We ran LDA on GeSb2S4 in R-3m, rhombohedral ((0001) plane strained biaxially by -3%) and found that its cell volume per atom is 21 Å³ per atom. When TaZn2Si in P4/mmm, tetragonal is calculated with optB88-vdW, the cell volume per atom is 15 Å³ per atom. We ran PBEsol on Pb4SeTe3 in P4/mmm, tetragonal ((110) plane strained biaxially by +1.5%) and found that its cell volume per atom is 33 Å³ per atom. We ran SOGGA on Pt4AuCuSn2 in Amm2, orthorhombic and found that its cell volume per atom is 16 Å³ per atom. When palladosilicide (Pd2Si) is calculated with HSE06, the cell volume per atom is 14 Å³ per atom. When it is measured, the volume is 13.94 Å³/atom (diffraction). We ran r2SCAN on SrNa2SiS3Se in Cm, monoclinic and found that its cell volume per atom is 23 Å³ per atom. When Mg4GeSe5 in I4/m is calculated with LDA, the cell volume per atom is 20 Å³ per atom. We ran PBEsol on LaZrAu2Ge2 in P-3m1 and found that its cell volume per atom is 21 Å³ per atom. When TaSe2H in R3m, rhombohedral is calculated with r²SCAN+D3(BJ), the cell volume per atom is 17 Å³ per atom. We ran r2SCAN on ZnInSn in P4/nmm, tetragonal and found that its cell volume per atom is 24 Å³ per atom. We ran r2SCAN on Zn2WO4 in C2/c and found that its cell volume per atom is 13 Å³ per atom. When AgCuCdSiTe4 in I-4, tetragonal ((110) plane strained biaxially by +1%) is calculated with r²SCAN+SOC, the cell volume per atom is 30 Å³ per atom. We ran HSE06 on Li2BaMg2Si2 in R-3m, rhombohedral and found that its cell volume per atom is 22 Å³ per atom. In the lab, it shows a volume of 22.52 Å³/atom (293 K, diffraction). We ran mBEEF on TiMnRhSn in F-43m, cubic and found that its cell volume per atom is 15 Å³ per atom. We ran r2SCAN on RhLi2Ga in P4/mmm, tetragonal and found that its cell volume per atom is 14 Å³ per atom. In the lab, RhLi2Ga (F-43m) shows a volume of 13.72 Å³/atom (diffraction). When NiAs-type BaO (under uniaxial strain of +2.4% in the [1-100] direction) is calculated with PBEsol+D3(BJ)+SOC, the cell volume per atom is 19 Å³ per atom. When Ba2CuO3 in Immm (-0.75% biaxial strain in the (001) plane) is calculated with PBEsol, the cell volume per atom is 16 Å³ per atom. We ran HSE06 on BaHgAsH in P4/nmm, tetragonal (remark: doubtful: it relaxed to a cell whose proportions differ from the given one's by over 8%) and found that its cell volume per atom is 23 Å³ per atom. We ran CHGNet 0.3.0 (machine-learned potential) on Hg2ZnSe3 in P3m1 (at 2 GPa) (remark: doubtful: it relaxed to a cell whose proportions differ from the given one's by over 8%) and found that its cell volume per atom is 27 Å³ per atom. When LaAuSn in P63/mmc, hexagonal is calculated with r²SCAN+rVV10, the cell volume per atom is 27 Å³ per atom. When HfSeTe in P3m1, trigonal (under 1.5 GPa pressure) is calculated with r²SCAN+D3(BJ), the cell volume per atom is 27 Å³ per atom. When CsRb2MgBr5 in Immm (+0.75% biaxial strain in the (100) plane) is calculated with mBEEF, the cell volume per atom is 39 Å³ per atom. We ran Stillinger-Weber (force field) on Cd2HgSe3 in P3m1, trigonal and found that its cell volume per atom is 28 Å³ per atom. When BaSiF6 in R-3m (+2% uniaxial strain along [0001]) is calculated with r2SCAN, the cell volume per atom is 13 Å³ per atom. When unstrained BaSiF6 (R-3m) is measured, the volume is 13.08 Å³/atom (diffraction). When RuB in P-6m2, hexagonal ((11-20) plane strained biaxially by +3.6%) is calculated with PBEsol, the cell volume per atom is 10 Å³ per atom. We ran r2SCAN on Sr3CaF8 in I4/mmm, tetragonal and found that its cell volume per atom is 15 Å³ per atom. We ran r2SCAN on Sc2NS in R3m, rhombohedral and found that its cell volume per atom is 14 Å³ per atom. We ran r2SCAN on NaLiAu2Pb2Te4 in P2, monoclinic (under uniaxial strain of -3% in the [100] direction) and found that its cell volume per atom is 31 Å³ per atom. When alpha-BeO (under uniaxial strain of +2% in the [1-100] direction) is calculated with Tersoff (force field), the cell volume per atom is 8 Å³ per atom. When unstrained BeO (P63mc) is measured, the volume is 6.90 Å³/atom (diffraction). When RbCd4P2As in R-3m, rhombohedral ((0001) plane strained biaxially by +0.5%) is calculated with r2SCAN, the cell volume per atom is 26 Å³ per atom. We ran PBEsol on PtAu2Zn in I-4m2, tetragonal and found that its cell volume per atom is 16 Å³ per atom. When W in Pm-3n, cubic ((110) plane strained biaxially by -1.2%) is calculated with PBEsol, the cell volume per atom is 16 Å³ per atom. Experiment gives unstrained W (Pm-3n) a volume of 16.42 Å³/atom (diffraction).